Task: estimate the HSE result for a neutral Ge vacancy in Au4ZnGe (Fddd) (36-atom cell, from the pure elements) (remark: doubtful: it includes the strain energy of another functional's geometry).
Answer: formation enthalpy 0.16 eV

Q: What does GGA-PBEsol give for Fe-site Ni (Ni(Fe)) (next to 6 Al and 2 Ga) in Fe4GaAl3 (Pmmm) (1/16 substitution)?
A: The density of electronic states g(E) within roughly 0.4 eV on either side of the Fermi level is 1.043 states/eV per atom, the spin polarisation of the electronic states near the Fermi level is -52.54 %, the net spin magnetic moment per cell is 9.183 μ_B and the largest on-site spin moment is 1.001 μ_B.

Task: estimate the r²SCAN result for vanadium-site Zr (Zr(V)) in V2Ru3 (I4/mmm) (1/10 substitution).
Answer: density of electronic states g(E) within roughly 0.4 eV on either side of the Fermi level 0.783 states/eV per atom

Q: What does SevenNet-0 (machine-learned potential) give for In5P3As2 (R-3m)?
A: The lowest zone-centre optic mode frequency (negative when imaginary) is 44.65 cm^-1.

Task: estimate the r2SCAN-L result for La3YAg4O4 (I4mm).
Answer: density of electronic states g(E) within roughly 0.4 eV on either side of the Fermi level 0.223 states/eV per atom

Q: What does HSE give for the (100) surface of Y3ZnN (Cmcm) (t_film = 7.0 Å) (remark: doubtful: it includes the strain energy of another functional's geometry)?
A: The surface energy is 1.08 J/m².

Q: What does HSE give for a neutral Se vacancy (V(Se)) in La3SeO3 (R-3) (28-atom supercell)?
A: The calculated largest eigenvalue gap in the neighborhood of the Fermi level is 2.291 eV, the calculated HOMO-LUMO gap is 0.569 eV, the net spin magnetic moment per cell is 0.000 μ_B and the largest on-site spin moment is 0.000 μ_B.

Q: What does r²SCAN give for RuNi3Cu2 (P3m1) (remark: doubtful)?
A: The enthalpy of formation is 0.12 eV atom⁻¹.

Task: estimate the r²SCAN result for Sb-site Ge (Ge(Sb)) (5-fold site) in Ca2Rh4InSb3 (C222) (1/9 substitution).
Answer: density of electronic states g(E) within roughly 0.4 eV on either side of the Fermi level 0.546 states/eV per atom

Q: What does r²SCAN give for GaBiO4 (Cmmm)?
A: The lattice constant a is 6.566 angstrom, the b-axis length is 6.696 angstrom, the lattice constant c is 3.227 angstrom, the ρ_calc is 8.021 g/cc, the mean nearest-neighbor separation is 2.004 angstrom and the smallest interatomic separation is 1.973 angstrom.

Q: What does DFT-LDA give for a (001) film of Au3Cu2 (about 13 Å thick ({111} on the underlying tetragonal axes)) (remark: doubtful)?
A: The density of electronic states g(E) within roughly 0.2 eV on either side of the Fermi level is 0.312 states/eV per atom.

Q: What does r2SCAN+SOC give for the (110) surface of ZrAg2In (Fm-3m) (t_film = 9.5 Å)?
A: The density of electronic states g(E) within roughly 0.2 eV on either side of the Fermi level is 0.629 states/eV per atom.

Q: What does r2SCAN+rVV10 give for Rh2NiInC (P4/mmm)?
A: The density of electronic states g(E) within roughly 0.4 eV on either side of the Fermi level is 0.556 states/eV per atom.

Task: estimate the HISS+SOC result for alpha-Li2IrO3.
Answer: calculated band gap E_g 1.95 eV
When Li2IrO3 (C2/m) is measured, the band gap is 0.34 eV (optical conductivity onset).

Q: What does PET-OMat-S (machine-learned potential) give for La4Sc (I4/mmm) (remark: without LO-TO splitting)?
A: The highest-frequency Γ mode without LO–TO splitting is 137 cm^-1.

Q: What does rVV10 give for Zr2TiS4Se2 (Cm)?
A: The lattice constant a is 19.03 angstrom, the b-axis length is 3.670 angstrom, the lattice constant c is 5.916 angstrom, the ρ_calc is 4.152 g/cc, the mean nearest-neighbor separation is 2.544 angstrom and the conventional unit cell angle β is 90.27 °.